Simulation summary

With DFT (r2SCAN), we obtain for La5AsTe4 (Immm) a volume per atom of 33.3 Å3/atom.
Calculations on Sr2SnO4 (Cmce) with hybrid DFT (HSE06) yield a volume per atom of 14.8 Å3/atom.
Calculations on orthorhombic dicalcium silicide (Pnma, no. 62) with DFT (r2SCAN) yield a volume per atom of 27.5 Å3/atom.
With DFT (r2SCAN), we obtain for V8GaC4 (C2/m, no. 12) a volume per atom of 11.1 Å3/atom.
Calculations on La2Ti2O7 (lanthanum dititanate) (C2/m, no. 12) with DFT (r2SCAN) yield a volume per atom of 16.5 Å3/atom. Experiment gives La2Ti2O7 (P21) a volume of 12.65 Å³/atom (diffraction).
Calculations on Ca3Au2Bi (P-3m1, no. 164) with r2SCAN+rVV10 yield a volume per atom of 25.7 Å3/atom.
With DFT (r2SCAN), we obtain for BaPt5Ge2 (Immm, no. 71) a volume per atom of 18.4 Å3/atom.
Calculations on NaNbO2 (P63/mmc, no. 194) with DFT (r2SCAN) yield a volume per atom of 10.9 Å3/atom. In the lab, it shows a volume of 11.01 Å³/atom (diffraction).
Calculations on Ag2CuAsSe4 (I-4) with r2SCAN+rVV10 yield a volume per atom of 23.9 Å3/atom.
With DFT (r2SCAN), we obtain for TlSbTeO6 (Imma, no. 74) (spin-paired calculation) a volume per atom of 14.6 Å3/atom.
With DFT (r2SCAN), we obtain for Ti2Nb3Mo4 (P-3m1, no. 164) a volume per atom of 16.4 Å3/atom.
Calculations on Ga2UO6 (P-31m) with r2SCAN+U yield a volume per atom of 11.2 Å3/atom.